Calculated properties

formula  symmetry  case  functional  volume per atom [Å³/atom]  observed
TiSi3NbC5  P3m1  -  MACE-MPA-0 (machine-learned potential)  12  -
HfTiIr6  Fm-3m  -  PBEsol  15  -
antipolar orthorhombic ZrO2  -  -0.8% biaxial strain parallel to (001)  PET-OMAD-S (machine-learned potential)  11  unstrained ZrO2 (P21/c): volume 11.74 Å³/atom (diffraction)
C10H2CuF12O4  P-1  at 4 GPa  rVV10  10  C10H2CuF12O4 (P-1) at ambient pressure: volume 12.02 Å³/atom (100 K, diffraction)
NiPt  P2/m  +3% uniaxial strain along [001]  MACE-MPA-0 (machine-learned potential)  14  -
Ti2Mo2CN  Imm2  -1.5% biaxial strain in the (100) plane  PBEsol  12  -
TiFe3In2  P4/mmm  -  PET-OMat-S (machine-learned potential)  15  -
FeSeO  P2_1/c  P = 15 GPa  PET-OMat-S (machine-learned potential)  14  -
HfPdAgAl  F-43m  -  r2SCAN  17  -
Hf3NbO8  Cmmm  ε_[010] = +1.5%, uniaxial  PET-MAD-S 1.6 (machine-learned potential)  11  -
Cs2Rb2HgSb2  R-3m  +2% biaxial strain parallel to (0001)  PET-MAD-S 1.6 (machine-learned potential)  54  -
WRu2Pt  Amm2  -3% biaxial strain in the (001) plane  mBEEF  14  -